rock-salt yttrium nitride by PBE → volume 14.7 Å³/atom; vs experiment: volume = 14.50 Å³/atom (diffraction)
nickel monosilicide (110) (space group Pmmn), slab thickness = 11.0 Å by PBE (remark: doubtful: it includes the strain energy of another functional's geometry) → surface energy 0.82 J/m2
Pt2Cd3Ga (space group Pn-3m) by PET-OMAD-S (machine-learned potential) → elastic Debye temperature 127.7 K
ordered Cd0.8Zn0.2Te (100) (space group Imm2), slab thickness = 6.9 Å by PBE → ionization energy 5.28 eV
LiAgF2 (space group P63/mmc), (11-20) surface, 4.4 Å film by PBE+D4 → electron affinity 4.15 eV
barium monosilicide, (001) surface slab, thickness ≈ 10 Å, La substituted for the outermost Ba by PBEsol → work function 2.99 eV
TiVGe4 (space group F222), neutral Ti-on-vanadium antisite (Ti_V), cell size N_atoms = 36 by r2SCAN → density of states within about 0.4 eV of the Fermi level 0.403 states/eV per atom
Mg2CdSnZn4O8 (space group P1) by SevenNet-l3i5 (machine-learned potential) → volume 13.6 Å³/atom
ordered AlAs0.5Sb0.5 (space group P3m1) by PBEsol (remark: doubtful: the gap is so narrow that the bands may be inverted) → mean electron effective mass 0.08 m_e
Ge5Si7 (space group R3), P incorporated on the Ge sublattice (P_Ge) (site 5 of 5), 1 of 10 replaced by GFN1-xTB (tight binding) → theoretical widest gap near the Fermi level 0.339 eV, theoretical gap between filled and empty levels 0.000 eV
AgCuIn4 (100) (space group I422), slab thickness = 6.9 Å by PBE → density of states within about 0.2 eV of the Fermi level 0.442 states/eV per atom
Y3ScIn4Al4N12 (space group P3m1), neutral vacancy on the N sublattice (V_N) (site 1 of 6), cell size N_atoms = 24 by PBE → theoretical gap between filled and empty levels 0.000 eV
Ni2GaAs (100) (space group Pmn2_1), slab thickness = 5.2 Å by LDA → density of states within about 0.2 eV of the Fermi level 0.644 states/eV per atom
cassiterite (tin dioxide), (001)-oriented surface, slab thickness = 8.0 Å by revPBE → theoretical band gap 0.68 eV; vs experiment: bulk SnO2 (P42/mnm): band gap = 3.6 eV (300 K, optical)
In2GaP3 (space group Imm2) by rVV10 → theoretical smallest direct gap 0.712 eV
Sc2AlN3 (space group I4/mmm), (110) surface, 4.4 Å film by rev-vdW-DF2 → electron affinity 2.69 eV
In3AsSb2 (space group Cm), Se incorporated on the As sublattice (Se_As), 1 of 5 replaced by r²SCAN+rVV10 (remark: doubtful) → substitution energy -0.23 eV
β-tin-type indium antimonide (space group I-4m2) by PET-OMat-S (machine-learned potential) → volume 28.3 Å³/atom; vs experiment: InSb (F-43m): volume = 33.98 Å³/atom (diffraction)
Sr2AgAuBi2 (11-20) (space group P-6m2), slab thickness = 4.9 Å by PBE+D3(BJ) → electron affinity 3.20 eV
ordered Hf0.5Ti0.5SnS4 (space group P1), Bi incorporated on the Sn sublattice (Bi_Sn) (site 2 of 2), 1 of 4 replaced by PBE+D3(BJ) → density of states within about 0.4 eV of the Fermi level 0.182 states/eV per atom
ordered AlP0.5Sb0.375As0.125 (space group R3m) by PBE → hole mass (harmonic mean over directions) 0.238 m_e
AgBiS (010) (space group Pnma), slab thickness = 4.4 Å by HSEsol → theoretical smallest direct gap 0.973 eV
WMo2 (100) (space group Fmmm), slab thickness = 7.8 Å by r2SCAN (remark: doubtful: it includes the strain energy of another functional's geometry) → surface energy 3.82 J/m2
TaNb3Mo2 (space group P-3m1) by LDA → density of states within about 0.2 eV of the Fermi level 0.829 states/eV per atom